Calculated properties

Experimentally, Cu2SiS3 (Cc) has a band gap of 2.56 eV (powder). We ran HSE on monoclinic Cu2SiS3 (Cc) and found that its computed minimum vertical band gap is 2.468 eV.
When K2CsI3 (P-3m1) is calculated with r²SCAN+D3(BJ), the computed minimum vertical band gap is 4.431 eV.
We ran revPBE0 on AgYOSe (P4/nmm) and found that its computed minimum vertical band gap is 2.825 eV.
We ran AM05 on Al3P2As (Imm2) ((100) biaxial strain, ε = +1.5%) and found that its computed minimum vertical band gap is 1.424 eV.
When Ca2SrF6 (P-31m) ((0001) biaxial strain, ε = +1.6%) is calculated with HSE, the computed minimum vertical band gap is 8.660 eV, the energy relative to the unstrained structure is 1.960 meV/atom and the mean in-plane normal stress in the tension-positive convention is 1.161 GPa.
When unstrained HfO2 (monoclinic, P21/c) is measured, the smallest direct gap is 5.61 eV (powder, 300 K, diffuse reflectance). When monoclinic HfO2 (-2.4% uniaxial strain parallel to [100]) is calculated with HSE, the computed minimum vertical band gap is 5.848 eV.
We ran r²SCAN on NbNa7O6 (R3) and found that its computed minimum vertical band gap is 3.523 eV.
When MgCd3SeTe3 (R3m) is calculated with r²SCAN0, the computed minimum vertical band gap is 2.272 eV.
We ran HSE on SnHgCu2Se2Te2 (Fmm2) (under uniaxial strain of +1% in the [010] direction, other dimensions fixed) (remark: doubtful) and found that its computed minimum vertical band gap is 0.237 eV.
When HgBeS2 (R3m) is calculated with HSE, the computed minimum vertical band gap is 1.823 eV.
When AlB2P2As (I-4m2) ((100) biaxial strain, ε = -1.5%) is calculated with HSE, the computed minimum vertical band gap is 1.254 eV.
When Mg6NPSb2 (Fm-3m) (on the lattice of Mg6NPBi2) is calculated with r²SCAN+rVV10, the computed minimum vertical band gap is 1.090 eV.
When InVO4 (Pnc2) is calculated with DD-PBE0, the computed minimum vertical band gap is 3.980 eV.
We ran DD-RSH-CAM+SOC on Sr4CdHgAs4 (Cm) and found that its computed minimum vertical band gap is 0.883 eV.
Measurements on unstrained Sc2Se3 (Fddd) find a band gap of 2.13 eV. We ran HSE06+D3(BJ) on Sc2Se3 (P-3m1) (with the lattice vectors of Sc2S3) and found that its computed minimum vertical band gap is 2.560 eV.
When Al3InP3Sb (P3m1) (with the lattice vectors of GaAl3P3Sb) is calculated with MS2, the computed minimum vertical band gap is 0.921 eV.